Simulation summary

Crystal	Space group	System	Theory	Remark	Result	measured
CuHg₂BS₄	I4̄, tetragonal	-	LDA	-	formation energy -0.40 eV per atom	-
ordered Cd₀.₅Hg₀.₅Te	Pmn2₁, orthorhombic	-	PBEsol	doubtful: the gap is so narrow that the bands may be crossed or inverted	computed band gap 0.04 eV	-
Mo₄ZnC₂P	P6̄m2, hexagonal	-	optB86b-vdW	-	formation energy -0.16 eV per atom	-
bismuth scandate	R3c, rhombohedral	-	HSE06	-	density 7.196 g/cm³; mean distance to the nearest neighbour 2.079 Å; lattice constant a 5.763 Å; lattice constant c 14.54 Å; mean distance from Sc to its 6 nearest neighbours 2.124 Å	-
gallium niobate	I4̄, tetragonal	-	PBEsol	-	lowest optical phonon at the zone centre (negative if imaginary) 28.62 cm⁻¹; mean electronic relative permittivity 2.444; long-wavelength refractive index (mean over directions) 1.563; birefringence (extraordinary less ordinary index) 0.000	-
tin carbide (Sn₇C)	Pmm2, orthorhombic	+1.5% uniaxial strain along [001]	LDA	-	lowest optical phonon at the zone centre (negative if imaginary) 39.13 cm⁻¹	-
ordered Sr₀.₈Ca₀.₂S	I4/mmm, tetragonal	-	SevenNet-l3i5+D3(BJ) (machine-learned potential)	-	lowest optical phonon at the zone centre (negative if imaginary) 49.67 cm⁻¹	-
Ba₂Pt₂SnSbGe₄	Amm2, orthorhombic	-	TASK	doubtful: the average over energy may be far from the value at the Fermi level itself, and can even change the other way	density of states within about 0.4 eV of the Fermi level 0.301 states/eV per atom	-
rubidium vanadium bromide (RbVBr₆)	C2/m, monoclinic	on the lattice of RbVCl6	PBEsol	-	mean distance to the nearest neighbour 2.524 Å; mean distance from the Br site to its first shell of neighbours 2.403 Å	-
TiZn₂ intermetallic	P3̄m1, trigonal	-	r2SCAN+SOC	-	volume 14.7 Å³ per atom	TiZn2 (P63/mmc): volume 15.19 Å³/atom (diffraction)
BaCaAg2P2	P-3m1	-	r²SCAN	without LO-TO splitting	highest zone-center phonon frequency 239 cm⁻¹	-
YInCu intermetallic	I4mm, tetragonal	-	LDA	-	formation energy -0.28 eV per atom	-
cesium yttrium thallium sulfide (CsY₂TlS₄)	P6̄m2, hexagonal	-	MACE-MPA-0 (machine-learned potential)	-	elastic constant C44 20.66 GPa; Poisson's ratio (Hill average) 0.261; longitudinal speed of sound in a polycrystal 3.916 km/s; transverse speed of sound in a polycrystal 2.227 km/s; elastic Debye temperature 242.4 K	-
BaMg₂Cu intermetallic	R3m, rhombohedral	-	SCAN	-	density of states within about 0.2 eV of the Fermi level 0.662 states/eV per atom; mean Fermi velocity 4.968 10⁵ m/s	-
InAl3P4	Pmm2	-	AFQMC	-	cohesive energy 4.087 eV/atom	-
tantalum tungsten molybdenum phosphide (TaW₂MoP₄)	P3m1, trigonal	-	r²SCAN	-	density of states within about 0.2 eV of the Fermi level 0.419 states/eV per atom	-